DFT results

indium phosphide InP, at 3 GPa by DFT-PBEsol -> theoretical Eg 0.8 eV; vs measured: InP (zincblende, F-43m) at ambient pressure: band gap = 1.34 eV (300 K)
PtS (space group P42/mmc), at 10 GPa by DFT-PBE -> theoretical Eg 0.5 eV; vs measured: PtS (P42/mmc) at ambient pressure: band gap = 0.64 eV (thermal gap)
zinc-blende BP (space group F-43m) by GLLB-SC -> theoretical Eg 1.8 eV; vs measured: band gap = 2.0 eV (zinc blende)
rhombohedral ordered Mg0.5Zn0.5Te (space group No. 160) by PBE0@PBE -> theoretical Eg 2.9 eV
cadmium telluride CdTe, at 3 GPa by GW (G₀W₀@PBEsol) -> theoretical Eg 1.6 eV; vs measured: CdTe (F-43m) at ambient pressure: band gap = 1.49 eV (300 K)
marcasite FeS2 by LDA (VWN) -> theoretical Eg 0.8 eV
B2 RuZr (space group No. 221) by SCAN -> theoretical Eg 0.0 eV
cubic BAs (space group No. 216), +0.75% biaxial strain in the (001) plane by GW (G₀W₀@PBEsol) -> theoretical Eg 1.6 eV; vs measured: unstrained BAs (cubic (zinc blende), F-43m): band gap = 1.82 eV (single crystal, 300 K, UV-visible absorption)
trigonal AlGaBAs3 (space group No. 156), +2% biaxial strain in the (11-20) plane by HSE03 -> theoretical Eg 0.6 eV
trigonal MgGeN2 (space group No. 156), +3% biaxial strain in the (0001) plane, other dimensions held by PBE+D3 -> theoretical Eg 0.0 eV; vs measured: MgGeN2 (Pna21): band gap = 4.28 eV (film, optical transmittance)
tetragonal ordered ZnS0.5Se0.5 (space group No. 115) by r²SCAN+D3(BJ) -> theoretical Eg 2.3 eV
wurtzite AlN (space group P63mc) by HSE06@PBE -> theoretical Eg 5.5 eV; vs measured: band gap = 6.1 eV (direct)
vacancy-ordered double perovskite Cs2PtCl6 (space group Fm-3m) by HSE06@PBE -> theoretical Eg 3.4 eV; vs measured: optical gap = 2.16 eV (powder)
Pt2In3 (space group P-3m1) by DFT-PBE -> theoretical Eg 0.0 eV
MgHgZnTe3 (space group P3m1) by DFT (LDA) -> theoretical Eg 0.4 eV
indium nitride InN, at 10 GPa by DFT-PBEsol -> theoretical Eg 0.0 eV; vs measured: InN (P63mc) at ambient pressure: band gap = 0.67 eV (direct)
3C-SiC (space group F-43m), -1.6% uniaxial strain along [110] by DFT-PBEsol -> theoretical Eg 1.1 eV; vs measured: unstrained SiC (β, sphalerite, F-43m): band gap = 2.3 eV (298 K)
cubic intermetallic NbMo (space group No. 221) by LAK -> theoretical Eg 0.0 eV
tetragonal titanium aluminum nitride TiAlN2 (space group No. 115) by DFT-r2SCAN -> theoretical Eg 0.0 eV
galena (PbS) (space group No. 225), at 2 GPa by LAK -> theoretical Eg 1.2 eV; vs measured: PbS (NaCl type, Fm-3m) at ambient pressure: band gap = 0.42 eV (300 K, direct)
tetragonal intermetallic VAl3 (space group No. 139), on the lattice of TaAl3 by DFT-PBE -> theoretical Eg 0.0 eV
cubic ReO3 (space group No. 221) by DFT-r2SCAN -> theoretical Eg 0.0 eV; vs measured: band gap = 0 eV (metallic, no gap)
zinc-blende Si0.5Ge0.5, -0.8% biaxial strain in the (001) plane by GW (G₀W₀@PBE) -> theoretical Eg 0.9 eV; vs measured: Si0.5Ge0.5 (alloy, amorphous): optical gap = 1.43 eV (film, hydrogenated a-Si,Ge:H, about 50 at.% Ge, magnetron sputtered, Tauc plot)
rock-salt AgBr, at 2 GPa by GW (G₀W₀@PBE) -> theoretical Eg 1.7 eV; vs measured: AgBr (Fm-3m) at ambient pressure: band gap = 2.68 eV (4.2 K, analysis of the indirect optical absorption edge)